orthorhombic Mn₂Co₄B₃ (space group Pmma) | r2SCAN meta-GGA | largest atomic moment: 2.90 μB | magnetisation: 1.62 T | size of the spin polarisation at Fermi level: 31 % | lead of parallel spins over the best other order: 44 meV per magnetic atom
lambda-MnO₂ | HSE06 hybrid DFT | largest atomic moment: 2.62 μB | magnetisation: 0.00 T | lead of parallel spins over the best other order: -5 meV per magnetic atom; vs lab value: MnO2 (rutile, P42/mnm): ordered moment 2.34 μB (for Mn, neutron scattering)
AlB2-type GdB₂ | r2SCAN meta-GGA | largest atomic moment: 7.09 μB | magnetisation: 2.31 T | size of the spin polarisation at Fermi level: 37 % | lead of parallel spins over the best other order: 17 meV per magnetic atom
tetragonal LiTiO₂ (space group I4₁/amd) | r2SCAN meta-GGA | largest atomic moment: 0.29 μB | magnetisation: 0.00 T | size of the spin polarisation at Fermi level: 0.00 % | lead of parallel spins over the best other order: -5 meV per magnetic atom
Zn3FeO4 (space group Pca21) | r2SCAN+U | largest atomic moment: 3.28 μB | magnetisation: 0.00 T | lead of parallel spins over the best other order: -46 meV per magnetic atom
CuFeSc2O5 (space group Pmma) | r2SCAN+U | largest atomic moment: 3.63 μB | magnetisation: 0.00 T | lead of parallel spins over the best other order: -216 meV per magnetic atom
monoclinic Ca₄Y₂Mn₃Al₉ (space group C2/m) | r2SCAN meta-GGA | largest atomic moment: 4.01 μB | magnetisation: 0.00 T | size of the spin polarisation at Fermi level: 0.00 % | lead of parallel spins over the best other order: -39 meV per magnetic atom
orthorhombic Mg₂ZrV₂O₆ (space group Pnma) | r2SCAN+U | largest atomic moment: 2.11 μB | magnetisation: 0.00 T | lead of parallel spins over the best other order: -188 meV per magnetic atom